First-principles data

r2SCAN meta-GGA predicts that defect chalcopyrite ZnGa2S4 [I-4] has an atomic volume of 21 Å³/atom.
r2SCAN meta-GGA gives Ag$_{4}$TeSe$_{5}$ [I4/m] an atomic volume of 22 Å³/atom.
HSE06 hybrid DFT gives CsCuZrS$_{3}$ [Cmcm] an atomic volume of 24 Å³/atom.
HSE06 hybrid DFT gives TiSn(BO$_{3}$)$_{2}$ [R$\bar{3}$] an atomic volume of 11 Å³/atom.
r2SCAN meta-GGA predicts that LaThN$_{2}$ [R$\bar{3}$m] has an atomic volume of 18 Å³/atom.
r2SCAN meta-GGA gives SrGa$_{4}$O$_{7}$ [C2/c] an atomic volume of 14 Å³/atom. In experiments on it, the volume is 14.11 Å³/atom (diffraction).
r2SCAN meta-GGA gives PdZn$_{3}$ [I4/mmm] an atomic volume of 14 Å³/atom.
r2SCAN meta-GGA gives YScAl [P6$_{3}$/mmc] an atomic volume of 24 Å³/atom.